Computed values

Compound; Symmetry; Case; Method; Remark; Result; measured
hexagonal GeS; P63/mmc; -; DFT (PBE); -; formation energy -0.12 eV per atom; GeS (Pnma): formation enthalpy -69 kJ/mol, or -0.358 eV/atom (298 K)
monoclinic Cu3PS2Se2; C2; [100], [010] shear strain component = +6.75%; DFT (r2SCAN); -; "total energy per atom referenced to zero strain 12.37 meV atom⁻¹; shear stress σ_s 3.104 GPa"; -
LuYAl2O6; P4/mmm; -; DFT (PBEsol); -; calculated VBM–CBM gap 2.90 eV; -
Y6ScInN8; C2/m; +1% biaxial strain in the (001) plane; DFT (PBEsol); -; "m_h* (harmonic average over directions) 0.548 m_0; total energy per atom referenced to zero strain 3.027 meV atom⁻¹; average in-plane stress (σ_xx + σ_yy)/2 (tensile > 0) 3.627 GPa"; -
trigonal Pb5Ge7; P3; -; DFT (LDA); -; bulk elastic modulus 50 GPa; -
hexagonal W3MoS8; P-6m2; +0.5% [1-100] uniaxial strain; CHGNet 0.3.0+D3(BJ) (machine-learned potential); -; softest optical mode frequency at q = 0 (negative if unstable) 12.16 cm^-1; -
cubic perovskite PbZrO3; -; -; DFT (PBE); -; formation energy -2.44 eV per atom; -
monoclinic ZrGeSi2O8; C2/m; ε_biax = +2.4% in the (001) plane, all other strains zero; GW (G0W0@PBE); -; calculated minimum direct energy gap 4.618 eV; -
cubic BaCl2; -; -1.5% [001] uniaxial strain; DFT (r2SCAN); -; effective mass of electrons 0.41 m_0; -
TeMoO6; -; two-dimensional structure; DFT (LDA); -; lattice parameter b 3.734 Å; -
marcasite-type RuSb2; -; -; PET-OMat-S (machine-learned potential); -; atomic volume 21.8 A^3/atom; volume 21.05 Å³/atom (diffraction)
rhombohedral Li2TaNbS6; R3; -; SevenNet-0 (machine-learned potential); -; bulk elastic modulus 14 GPa; -
orthorhombic Sr2Ru2N3F3; Fmm2; -; DFT (PBE); -; formation energy -1.31 eV per atom; -
hexagonal PdCo2RuGe2; P-6m2; -; LAK; -; "density of electronic states g(E) within roughly 0.2 eV on either side of the Fermi level 1.009 states/eV per atom; degree of spin polarisation around E_F -63.25 %; largest atomic spin magnetic moment 1.966 μB"; -
cubic Ca6BiSiN2; Fm-3m; -; SCAN; -; formation energy -0.97 eV per atom; -
monoclinic InP3O9; Cc; (001) biaxial strain, ε = -0.5%; DFT (r2SCAN); -; "unit cell dimension a 13.55 Å; lattice parameter b 6.578 Å; unit-cell parameter c 9.708 Å; theoretical density 3.398 g cm⁻³; avg. NN distance r_NN 1.554 Å; shortest O–X distance (X in the first shell) 1.477 Å"; unstrained InP3O9 (monoclinic, Cc): density 3.41 g/cm³ (experimental density)
tetragonal Sn3CdO4; P4mm; -; PBE+D3(BJ); -; atomic volume 16.9 A^3/atom; -
AuCo4In3; P-6m2; at 2.5 GPa; DFT (PBEsol); -; magnetization M 0.84 μB/atom; -
tetragonal LuNi2B2C; I4/mmm; -; DFT (PBE); -; density of electronic states g(E) within roughly 0.2 eV on either side of the Fermi level 0.496 states/eV per atom; -
tetragonal CaSnZnO3; P4mm; under 4 GPa pressure; rev-vdW-DF2; -; "unit cell dimension a 3.911 Å; unit-cell parameter c 11.14 Å; theoretical density 5.307 g cm⁻³; avg. NN distance r_NN 2.121 Å; shortest Ca–X distance (X in the first shell) 2.266 Å; maximum first-shell bond length around calcium 2.271 Å"; -
monoclinic H4CaMgO4; C2/m; -; PBE+D3(BJ); -; effective mass of electrons 0.46 m_0; -
rhombohedral Ga3Al2PAs4; R3m; -; PET-OMat-S (machine-learned potential); -; atomic volume 23.1 A^3/atom; -
CdPb3SeTe3; P4/mmm; -; DFT (PBEsol); -; formation energy -0.34 eV per atom; -
W3MoO12; P4mm; -; DFT (LDA); doubtful: the gap is so narrow that the bands may be crossed or inverted; calculated VBM–CBM gap 0.02 eV; -
lonsdaleite (C); P63/mmc; +1.6% biaxial strain in the (0001) plane; non-SCC DFTB (tight binding); -; effective mass of electrons 0.50 m_0; unstrained C (diamond, Fd-3m): electron mass 0.386 m_e (single crystal, conductivity, time-resolved cyclotron resonance)
orthorhombic ScPb2NbO6; Amm2; (001) biaxial strain, ε = +1%; MACE-MPA-0 (machine-learned potential); -; "total energy per atom referenced to zero strain 2.063 meV atom⁻¹; average in-plane stress (σ_xx + σ_yy)/2 (tensile > 0) 2.244 GPa"; -
rhombohedral Sc3In2N5; R-3m; (0001) biaxial strain, ε = +0.8%; DFT (PBEsol); -; out-of-plane strain normal to (0001) -0.415 %; -
GaAlAs2; P-4m2; -; PET-OMAD-S+D3(BJ) (machine-learned potential); -; atomic volume 22.1 A^3/atom; -
trigonal CsSbP2O8; P-3; ε = +1.6% along [0001], all other strain components zero; MACE-MPA-0 (machine-learned potential); -; "total energy per atom referenced to zero strain 0.638 meV atom⁻¹; uniaxial stress σ (positive in tension) 0.781 GPa"; -
L10 CoNi; P4/mmm; -; vdW-DF-cx; -; softest optical mode frequency at q = 0 (negative if unstable) 212.2 cm^-1; -
monoclinic Sn2S3Se; Cm; -; GW (G0W0@PBE); -; calculated minimum direct energy gap 1.820 eV; -
trigonal TiO2; P3221; +0.8% [1-100] uniaxial strain; DFT (PBEsol); -; effective mass of electrons 1.15 m_0; unstrained TiO2 (anatase, I41/amd): electron mass 1 m_e (smallest effective mass, slightly oxygen-deficient)